ordered Mg0.25Hg0.5Zn0.25Se (I-42m, no. 121); DFT-PBEsol; cell volume per atom 26.5 Å³/atom
AlPt2Y (P6_3/mmc, no. 194); DFT-PBEsol; density of states within about 0.2 eV of the Fermi energy 0.502 states/eV per atom
ordered Ca2NCl0.5I0.5 (R-3m, no. 166), (11-20) surface, thickness t = 3.7 Å; DFT-r2SCAN; surface energy γ 0.57 J m⁻²
AlScO3 perovskite, substitutional titanium on the scandium site (Ti_{Sc}), site fraction 1/8; r²SCAN+rVV10; total magnetic moment per cell 1 μ_B; maximum site-projected spin moment 0.799 μ_B
RhCuAl2 (Fm-3m), neutral Al vacancy, 32-atom cell, from the pure elements; r²SCAN+SOC (remark: doubtful); ΔE_f 1.83 eV
IrTaHf2 (P4/mmm, no. 123); HSEsol; computed E_g 0.00 eV
CaF2-type FeSi2, (110) surface, thickness t = 3.8 Å; DFT-PBEsol; WF 4.78 eV; vs expt.: FeSi2 (Cmce): work function = 4.7 eV (film, ultraviolet photoelectron spectroscopy)
NiRh3Ca2 (R-3m, no. 166); DFT-r2SCAN; density of states within about 0.4 eV of the Fermi energy 0.849 states/eV per atom
Hf3Sc2YC3N3 (Cm, no. 8); DFT-HSE06 (remark: doubtful: it includes the strain energy of another functional's geometry); YSc2Hf3N6–YSc2Hf3C6 mixing energy (C2/m endmembers as reference) -148.5 meV/atom
Al4Ni3Ti (I4/mmm, no. 139); DFT-r2SCAN; cell volume per atom 13.0 Å³/atom
AlCo4Mn3 (I4/mmm, no. 139), substitutional gallium on the aluminum site (Ga_{Al}), site fraction 1/4; DFT-r2SCAN; density of states within about 0.4 eV of the Fermi energy 0.716 states/eV per atom; spin polarization around the Fermi energy 50.07 %; total magnetic moment per cell 48.19 μ_B; maximum site-projected spin moment 3.114 μ_B
In3Au2PtY3 (P31m, no. 157), neutral yttrium on the indium site (Y_{In}), supercell size: 27 atoms; DFT-r2SCAN; density of states within about 0.4 eV of the Fermi energy 0.489 states/eV per atom
LiPdH (P4/mmm); WC (remark: doubtful: it includes the strain energy of another functional's geometry); formation energy per atom -0.43 eV atom⁻¹
IrPtGe2 (P21/m), (010) surface, 7.4 Å film; r²SCAN+SOC; density of states within about 0.2 eV of the Fermi energy 0.475 states/eV per atom
Hf3TaRh2 (P4/mmm); PET-MAD-S 1.6 (machine-learned potential) (remark: without LO-TO splitting); highest optical phonon frequency at Γ 179 1/cm
HfSi2C3 (Imm2, no. 44), (100) surface, thickness t = 8.0 Å; DFT-r2SCAN; surface energy γ 2.09 J m⁻²